When Be2O4Si (R-3) is measured, the volume is 8.82 Å³/atom (diffraction). With r2SCAN, we obtain for Be$_{2}$O$_{4}$Si (R$\bar{3}$, #148) a volume of 9 Å³ per atom. With r2SCAN+rVV10, we obtain for Br$_{2}$Pb (P$\bar{6}$2m, #189) a net magnetic moment of 0.0 μB per atom.